{"formula": "MnCo2NiB2", "sg": "Cm", "xc": "PBEsol", "net magnetic moment μ [Bohr magnetons per atom]": 0.5}
{"formula": "InAlSb2", "sg": "Cm", "xc": "PET-OMAD-S+D3(BJ) (machine-learned potential)", "average volume per atom [A^3/atom]": 31}
{"formula": "AlNbO4", "sg": "P-4m2", "xc": "revPBE", "remark": "doubtful", "reciprocal of the direction-averaged inverse hole effective mass [m_0]": 1.069}
{"formula": "Sb", "sg": "Im-3m", "xc": "r2SCAN+SOC", "DOS at the Fermi level [states/eV per atom]": 0.572, "⟨vF⟩ [10⁵ m/s]": 14.34}
{"formula": "Ge2SSe", "case": "2D form", "xc": "PBEsol", "lowest optical phonon frequency at Γ (imaginary shown as negative) [1/cm]": 76.04}
{"formula": "HfNbSiGe", "sg": "Pmm2", "xc": "PBE", "electronic density of states near the Fermi level (within about 0.2 eV) [states/eV per atom]": 0.518}
{"formula": "MgCr2O4", "sg": "I4_1/amd", "case": "(001) biaxial strain, ε = +1%", "xc": "PBEsol", "average volume per atom [A^3/atom]": 10, "experiment": "unstrained MgCr2O4 (I41/amd): volume = 10.31 Å³/atom (diffraction)"}
{"formula": "Cd2ZnSTe2", "sg": "Imm2", "case": "-1% biaxial strain in the (001) plane", "xc": "PET-OMat-S+D3(BJ) (machine-learned potential)", "E(ε) − E(0) [meV/atom]": 0.787, "half-trace of the in-plane stress tensor (compression negative) [GPa]": -0.460}